First-principles data

At the PBE level, a nanosheet of InBiSe$_2$Te shows a work function of 5.79 eV.
At the rigid-ion Morse (force field) level, ordered Sn$_{0.25}$Ge$_{0.5}$Si$_{0.25}$O$_2$ in Cmm2, orthorhombic shows a shear modulus (Hill average) of 144.2 GPa and a Young's modulus (Hill average) of 367.2 GPa.
When As (R-3m) is measured, the bulk modulus is 41.2 GPa (single crystal, single-crystal X-ray diffraction in helium at room temperature). At the LDA level, gray As in R$\bar{3}$m, rhombohedral shows a bulk modulus of 60 GPa.
According to PBEsol, Ge$_2$CO$_6$ in C2, monoclinic has a volume of 11.1 Å³/atom.
According to PBE, ordered In$_{1.5}$Ga$_{0.5}$O$_3$ in R3, rhombohedral (+1.2% (0001) biaxial strain) has a volume of 12.5 Å³/atom.
According to PBE, ordered PbTi$_{0.5}$Hf$_{0.5}$O$_3$ in P4/mmm, tetragonal has a density of 9.072 g/cm³, a mean distance to the nearest neighbour of 2.172 Å, a lattice constant a of 5.736 Å, a lattice constant c of 4.098 Å and a mean distance from the Hf site to its 6 nearest neighbours of 2.075 Å.
According to LDA, NiCoSi$_4$ in R$\bar{3}$m, rhombohedral (-1% [11$\bar{2}$0] uniaxial strain) has a density of states within about 0.4 eV of the Fermi level of 0.207 states/eV per atom.
At the r²SCAN level, YSc2InN4 in R3m (-3.6% biaxial strain in the (0001) plane, other dimensions held) shows a mean electron mass of 0.40 m_e.
According to PBE, Sn$_2$ScKO$_6$ in Amm2, orthorhombic (lattice fixed to that of KScTi$_2$O$_6$) has a mean distance to the nearest neighbour of 2.046 Å and a mean distance from the Sn site to its 4 nearest neighbours of 1.960 Å.
According to PBEsol, In$_2$BiYO$_6$ in P$\bar{3}$m1, trigonal (+4.5% equibiaxial strain in (0001), other strain components zero) (remark: doubtful) has an energy relative to the unstrained cell of 54.47 meV/atom.
According to MACE-MPA-0 (machine-learned potential), HfVCrN$_3$ in I4mm, tetragonal (remark: without LO-TO splitting) has a top optical phonon of 530 cm-1.
According to PBE+D3(BJ), ReTiS$_4$ in P$\bar{6}$m2, hexagonal has a density of 5.703 g/cm³, a mean distance to the nearest neighbour of 2.404 Å, a lattice constant a of 3.254 Å, a lattice constant c of 11.51 Å and a mean distance from the Ti site to its 6 nearest neighbours of 2.414 Å.
At the PBE level, ordered NiSi$_{0.75}$Ge$_{0.25}$ in Pm, monoclinic (-2.25% equibiaxial strain in (010), other strain components zero) shows a calculated band gap of 0.00 eV.
According to PBE, YMn2Ge2C in P4/mmm has a net moment of 0.21 μB/atom.
According to SevenNet-0 (machine-learned potential), ordered InGa$_{0.5}$Al$_{0.5}$O$_3$ in R3, rhombohedral (remark: without LO-TO splitting) has a top optical phonon of 626 cm-1.
According to PBEsol, K$_2$PO$_3$F in Pnma, orthorhombic has a mean electron mass of 0.52 m_e.
At the PET-OMAD-S (machine-learned potential) level, TlPI4 in Cmmm shows a lowest optical phonon at the zone centre (negative if imaginary) of -99.10 cm⁻¹.
At the PBE level, Cr$_2$FeKO$_8$ in C2/m, monoclinic (+2% equibiaxial strain in (001), other strain components zero) shows a net moment of 0.42 μB/atom.
According to PBEsol, CaSrNCl in R3m, rhombohedral has a volume of 20.4 Å³/atom.
According to PBEsol, Ni$_2$PdIrSi$_2$Ge$_2$ in Pm, monoclinic (+1.5% (001) biaxial strain) has a longest distance from Si to its first shell of neighbours of 2.795 Å and a strain normal to the (001) plane of -1.545 %.
According to MACE-MPA-0 (machine-learned potential), SnSiO4 in C2 (-1% biaxial strain in the (001) plane) has a volume of 18.4 Å³/atom.
At the PBE level, ZrMoN$_2$ in P6$_3$/mmc, hexagonal (lattice fixed to that of MoRuN$_2$) (remark: doubtful) shows a density of states within about 0.2 eV of the Fermi level of 0.319 states/eV per atom.
According to rSCAN, ReB$_2$ in Pmmn, orthorhombic (remark: doubtful: it includes the strain energy of another functional's geometry) has an energy of formation of -0.38 eV/atom.
At the LDA level, a nanosheet of BiI$_3$ shows a mean electron mass of 0.30 m_e.
At the PET-OMat-S (machine-learned potential) level, Ni$_2$Co$_3$Fe$_5$ in P4/mmm, tetragonal shows a lowest optical phonon at the zone centre (negative if imaginary) of 77.18 cm⁻¹.
At the HSE06 level, ordered W$_{0.5}$Mo$_{0.5}$SeTe in P3m1, trigonal (pressurized to 1.5 GPa) shows a calculated smallest direct gap of 1.697 eV.
At the LDA level, Zr$_2$PbSrO$_6$ in Pmm2, orthorhombic shows a density of 6.807 g/cm³, a lattice constant a of 4.078 Å, a lattice constant b of 8.196 Å, a lattice constant c of 4.184 Å and a mean distance from the Sr site to its 12 nearest neighbours of 2.894 Å.
At the PBEsol level, Mo3Pt in Pm-3m shows a lowest optical phonon at the zone centre (negative if imaginary) of 146.3 cm⁻¹.
At the PBEsol level, ordered Sn$_{0.25}$Si$_{0.75}$O$_2$ in P2/m, monoclinic shows a lowest optical phonon at the zone centre (negative if imaginary) of 172.8 cm⁻¹, a mean electronic relative permittivity of 3.778 and a long-wavelength refractive index (mean over directions) of 1.944.
At the LDA level, CoSc$_3$C$_4$ in Immm, orthorhombic shows a density of states within about 0.2 eV of the Fermi level of 0.404 states/eV per atom.
At the LDA level, a sheet of ReSSe shows a density of states at the Fermi level of 0.508 states/eV per atom.
According to HSE06@PBE, a nanosheet of GeS (in-plane ε$_{xx}$ = ε$_{yy}$ = +1.5%) has an electron affinity of 2.96 eV.